First-principles data

* VReS4, sheet, +3% uniaxial strain along a shortest lattice vector: optB88-vdW theoretical energy band gap 0.86 eV
* alpha-quartz BeF2, +2.25% [11-20]/[0001] shear strain: HSE06@PBE theoretical energy band gap 10.41 eV
* CdZn2O3 (P3m1), cell parameters taken from MgZn2O3: DFT (PBE) theoretical energy band gap 0.00 eV
* GeSi4C (P3m1), +2% biaxial strain parallel to (0001), zero out-of-plane strain: GFN1-xTB (tight binding) theoretical energy band gap 0.00 eV
* SnC (P63mc): GW (G₀W₀@PBEsol) theoretical energy band gap 1.41 eV
* VS2, freestanding sheet: revPBE (remark: doubtful: the gap is so narrow that the bands may be crossed or inverted) theoretical energy band gap 0.10 eV
* NiAl2 (P-3m1): MS2 theoretical energy band gap 0.00 eV
* SnW3O8 (R-3): PW91 theoretical energy band gap 0.00 eV
* NbMoSe2S2 (P3m1), under uniaxial strain of -1.5% in the [1-100] direction, other dimensions fixed: PBE+D3(BJ) theoretical energy band gap 0.00 eV
* TiPtSe4 (P2/m), cell parameters taken from NbPtSe4: GFN1-xTB (tight binding) theoretical energy band gap 0.00 eV
* bcc Tc: LDA (VWN) theoretical energy band gap 0.00 eV; vs expt.: Tc (P63/mmc): band gap = 0 eV (a metal, no gap)
* Cs2HgGeCl6 (Amm2): PBE+D3(BJ) theoretical energy band gap 0.00 eV
* 2H-GaP, +1.6% biaxial strain parallel to (10-10), zero out-of-plane strain: GW (G₀W₀@PBE) theoretical energy band gap 1.92 eV; vs expt.: GaP (P63mc): band gap = 2.19 eV (nanostructure, film, 10 K, photoluminescence excitation)
* Ta3TiSi8 (C222): DFT (r2SCAN) theoretical energy band gap 0.00 eV
* HfSn3O8 (Pmmm): GLLB-SC theoretical energy band gap 3.46 eV
* ordered Mg0.25Zn0.75S (P3m1), (0001)-plane biaxial strain: +2%: DFT (PBEsol) theoretical energy band gap 2.15 eV; vs expt.: Mg0.25Zn0.75S (alloy, P63mc): band gap = 3.95 eV (film, 300 K, optical transmission)
* ordered MgS0.25Se0.5Te0.25 (Amm2): HSE06@PBE theoretical energy band gap 2.64 eV
* AuIn4 (Ccce), (010)-plane biaxial strain: -1%: DFT (LDA) theoretical energy band gap 0.00 eV
* SnZnO2 (P4mm): optB88-vdW theoretical energy band gap 1.46 eV
* Zr3GeO8 (Immm), +1% uniaxial strain along [010]: PBE0@PBE theoretical energy band gap 4.60 eV
* PdAu2In3 (P3m1), cell parameters taken from NiAu2In3: PW91 theoretical energy band gap 0.00 eV
* PbHfO3 (P4mm), 4 GPa: PBEsol0 theoretical energy band gap 3.90 eV; vs expt.: PbHfO3 (perovskite, Pbam) at ambient pressure: band gap = 3.4 eV (optical measurement)
* BN (P-6m2), (0001)-plane biaxial strain: +1%: hybrid DFT (HSE06) theoretical energy band gap 5.64 eV; vs expt.: unstrained BN (P-6m2): optical gap = 6.04 eV (deep-UV cryogenic micro-photoluminescence of the exciton)
* AuI (P42/ncm): PBE+D3(BJ) theoretical energy band gap 1.31 eV
* HfSnO4 (P-4m2): HSE06@PBE theoretical energy band gap 3.14 eV
* V6AlSb (P-6m2), 7.5 GPa: DFT (r2SCAN) theoretical energy band gap 0.00 eV
* TaNi (Pm-3m), cell parameters taken from TaRu: DFT (PBEsol) theoretical energy band gap 0.00 eV
* YIn2AlO6 (R3), uniaxial [0001] strain of -0.8%: DFT (PBEsol) theoretical energy band gap 2.38 eV
* AlBN2 (P3m1), -3.6% biaxial strain parallel to (0001), zero out-of-plane strain: hybrid DFT (HSE06) theoretical energy band gap 5.08 eV
* ScInAlN3 (Cm), -3.6% biaxial strain parallel to (001), zero out-of-plane strain: DFT (PBEsol) theoretical energy band gap 2.20 eV
* InGaN2 (P3m1): GW (G₀W₀@LDA) theoretical energy band gap 0.82 eV; vs expt.: In0.5Ga0.5N (alloy, wurtzite, P63mc): band gap = 1.75 eV (film, 295 K, optical absorption)
* ordered Cd0.5Zn0.5Se (P-4m2): AM05 theoretical energy band gap 0.92 eV; vs expt.: Cd0.5Zn0.5Se (alloy, F-43m): band gap = 2.1 eV (experimental value quoted from Adachi's 2009 compilation)